## CdSnS3 (space group R-3)
rVV10 results
bulk elastic modulus: 61 GPa

## La6Ge2Se3S (space group C2)
DFT-r2SCAN results
mean bond length at the Se site for 6-fold coordination: 3.099 Å
mean bond length at the S site for 6-fold coordination: 3.046 Å

## γ-Si3N4 (space group Fd-3m), +2% biaxial strain in the (111) plane
DFT-PBEsol results
remark: without LO-TO splitting
highest Γ-point phonon frequency: 911 cm-1
expt.: unstrained Si3N4 (P63/m): highest zone-centre phonon = 1047 cm⁻¹ (Raman)

## Nb2O12Sc5 (space group #12), biaxial ε_∥ = -1.5%, (100) plane
DFT-PBEsol results
lowest zone-centre optic mode frequency (negative when imaginary): 84.80 cm-1

## C16 Zr2Ni (space group I4/mcm)
DFT-r2SCAN results
volume: 18.3 Å³/atom
expt.: volume = 18.32 Å³/atom (diffraction)

## AuPdSb (space group P213)
DFT-HSE06 results
formation energy from the elements: -0.26 eV/atom

## BiInO6SbSc (space group #146), pressure: 4 GPa
AM05 results
calculated minimum direct band gap: 2.940 eV

## AlAs2B3P2 (space group #156), biaxial ε_∥ = +1%, (0001) plane
DFT-PBEsol results
electronic density of states near the Fermi level (within about 0.2 eV): 0.173 states/eV per atom
energy relative to the unstrained structure: 1.577 meV per atom
half-trace of the in-plane stress tensor (compression negative): 2.193 GPa

## YSc2InN4 (space group P4/mmm), +1% biaxial strain in the (001) plane
SOGGA results
volume: 12.5 Å³/atom

## CsScSe2 (space group #166)
evGW0@r²SCAN results
calculated minimum direct band gap: 3.669 eV

## YZrCu2Sn2 (space group P-6m2)
r²SCAN+SOC results
volume: 20.3 Å³/atom

## CoMn3Ni4 (space group #123)
MACE-MPA-0 (machine-learned potential) results
remark: not the ground state
G_H: 85.80 GPa
E_Hill: 211.7 GPa
C11: 238.6 GPa
C12: 7.27 GPa
C13: 128.2 GPa
C33: 273.8 GPa

## Fe2NiW (space group #123), pressure: 2.5 GPa
SCAN results
magnetic moment: 0.49 μB per atom

## AuInS2 (space group R-3m), +2% uniaxial strain along [0001]
PET-MAD-S 1.6+D3(BJ) (machine-learned potential) results
volume: 23.4 Å³/atom

## LiMg2AlSe4 (space group I-4)
DFT-PBEsol results
remark: doubtful
directionally averaged hole effective mass (harmonic mean): 0.583 m₀

## CaGaMgZn2 (space group #119)
HSE03 results
calculated energy gap: 0.00 eV